Calculated properties

Ni₉SnGe₂ (P4/mmm) by r2SCAN => V/N 11.5 A^3/atom
CaLa2In2 (P4/mbm) by r2SCAN => V/N 33.8 A^3/atom
V₆MoCr (Cmmm) by r2SCAN => V/N 13.4 A^3/atom
Zr₁₃Bi₃ (Amm2) by r2SCAN => V/N 23.6 A^3/atom
K3CeTh2Se6 (C2/m) by r2SCAN+rVV10 => V/N 30.1 A^3/atom
Sc₂SbP (P6₃/mmc) by r2SCAN => V/N 22.0 A^3/atom
half-Heusler ZrPdPb (F4̄3m) by r2SCAN => V/N 22.2 A^3/atom
MoPd₅Cu₄ (P4/mmm) by r2SCAN => V/N 13.6 A^3/atom
AgTi₄Te₈ (F4̄3m) by r2SCAN+rVV10 => V/N 28.1 A^3/atom
Ag3Cu4F12 (C2/m) by r2SCAN+U => V/N 13.0 A^3/atom
TlFeF₃ (Cmmm) by r2SCAN+U => V/N 14.6 A^3/atom
Ti₃MnRh₂ (P4/mmm) by r2SCAN => V/N 14.1 A^3/atom
La₂AuAl (P2₁/m) by r2SCAN => V/N 28.6 A^3/atom
CoSbAs (P2₁/c) by r2SCAN => V/N 17.6 A^3/atom
ZrNbNi₆ (P6̄m2) by r2SCAN => V/N 12.4 A^3/atom
LaNiIrAl₅ (Imm2) by r2SCAN => V/N 17.8 A^3/atom
EuIr₂B₂ (Fddd) by r2SCAN => V/N 15.0 A^3/atom [experimental value: volume 14.99 Å³/atom (diffraction)]
BaLaCuTiO₆ (Pmma) by r2SCAN => V/N 12.1 A^3/atom
Mg₂SbN (R3̄m) by r2SCAN => V/N 16.7 A^3/atom
FeCoPd₂ (Cm) by r2SCAN => V/N 13.4 A^3/atom
La₄BiSb₂As (P2/m) by r2SCAN+rVV10 => V/N 33.8 A^3/atom
Sr₂ScPt₄Al₃ (P4̄m2) by r2SCAN => V/N 20.5 A^3/atom
Sr₃Hf₂TiO₉ (P3̄m1) by r2SCAN => V/N 13.2 A^3/atom
KSr₂NpBr₈ (P2/m) by r2SCAN+rVV10 => V/N 37.2 A^3/atom